Simulation summary

In experiments on SnSe (Fm-3m), the volume is 27.27 Å³/atom (diffraction). According to r2SCAN, rock-salt SnSe (Fm-3m) has a volume per atom of 27.3 Å³ per atom. According to LDA, a 2D sheet of ordered SnSTe0.75Se0.25 has a unit-cell edge length a of 7.500 Å, a mean nearest-neighbor separation of 2.667 Å and a thickness excluding van der Waals radii of 3.327 Å.